Rh2O3(II)-type In2O3, under biaxial strain of +0.5% in the (001) plane by MACE-MPA-0 (machine-learned potential) → total energy per atom referenced to zero strain 0.530 meV/atom, mean in-plane normal stress in the tension-positive convention 1.319 GPa
AsGa, -3% strain along the [001] axis, no transverse cell relaxation by GFN1-xTB (tight binding) → total energy per atom referenced to zero strain 5.581 meV/atom, stress along the uniaxial loading direction (positive for tension) -2.491 GPa
Ba2O6PbZr (P4/mmm, no. 123) by MACE-MPA-0 (machine-learned potential) (remark: without LO-TO splitting) → highest optical phonon frequency at Γ 677 cm-1
BaZrIr6Si4 (P6/mmm) by DFT-PBEsol → near-Fermi-level density of states (DOS, window half-width ≈ 0.4 eV) 0.408 states/eV per atom
GeMn4Ni (P4/mcc, no. 124) by DFT-PBE → E_f 0.16 eV per atom
GePd6Si2 (P-62m, no. 189), +1.5% strain along the [11-20] axis, no transverse cell relaxation by DFT-r2SCAN → near-Fermi-level density of states (DOS, window half-width ≈ 0.2 eV) 0.226 states/eV per atom, total energy per atom referenced to zero strain 2.064 meV/atom, stress along the uniaxial loading direction (positive for tension) 3.069 GPa
antifluorite Rb2Se (Fm-3m, no. 225), under biaxial strain of +2.4% in the (110) plane by PET-MAD-S 1.6 (machine-learned potential) → volume 44.5 A^3/atom [measured: unstrained Rb2Se (Fm-3m): volume 42.97 Å³/atom (diffraction)]
C2SiTa (P63mc, no. 186) by SevenNet-0 (machine-learned potential) → volume 12.2 A^3/atom